Computed values

With GGA-PBEsol, we obtain for Pb5Sn2Te7 (Immm) (Immm order with 43% unlike pairs) a volume per atom of 32.8 Å3/atom.

With r²SCAN, we obtain for HgCuAgGeS₄ (#82) a volume per atom of 21.4 Å3/atom.

With GAM, we obtain for ordered InP₀.₂₅As₀.₂₅Sb₀.₅ (#39) (at 0.5 GPa) a volume per atom of 32.8 Å3/atom.

With MS-PBEl, we obtain for wurtzite indium monoantimonide ([0001] axis strained uniaxially by -1.2%) a volume per atom of 35.3 Å3/atom. In experiments on unstrained InSb (F-43m), the volume is 34.12 Å³/atom (diffraction).

Calculations on Ga3AlP2As2 (Fmm2) (+0.5% biaxial strain in the (100) plane) with GGA-PBEsol yield a volume per atom of 21.6 Å3/atom.

Calculations on NbGeO₄ (#65) (+2% (001) biaxial strain) with PET-OMAD-S (machine-learned potential) yield a volume per atom of 10.8 Å3/atom.

Calculations on Pd4Au2Ag3 (C2/m) with PET-OMat-S (machine-learned potential) yield a volume per atom of 16.6 Å3/atom.

Calculations on HfSTe (P-6m2) with rev-vdW-DF2 yield a volume per atom of 25.3 Å3/atom.

With PET-OMat-S (machine-learned potential), we obtain for Al₄Ni₂RhIr (#166) a volume per atom of 13.0 Å3/atom.

Calculations on BiGaZn₂O₆ (#146) with r²SCAN yield a volume per atom of 11.1 Å3/atom.

Calculations on CdMg₅S₂Se₄ (#1) with r²SCAN yield a volume per atom of 25.4 Å3/atom.

Calculations on Ta2RhPt (Cmmm) with rev-vdW-DF2 yield a volume per atom of 15.9 Å3/atom.

Calculations on ZnSnSb2 (I-42d) (-3% biaxial strain in the (110) plane) with r²SCAN yield a volume per atom of 30.3 Å3/atom.

With PET-OMat-S (machine-learned potential), we obtain for CoNiAl2 (Pmma) (+2% biaxial strain in the (010) plane) a volume per atom of 12.1 Å3/atom.

With MS2, we obtain for Y2CN2O2 (P63/mmc) a volume per atom of 13.9 Å3/atom.

Calculations on PbAl₄Co₅ (#123) with DFT-LDA yield a volume per atom of 12.0 Å3/atom.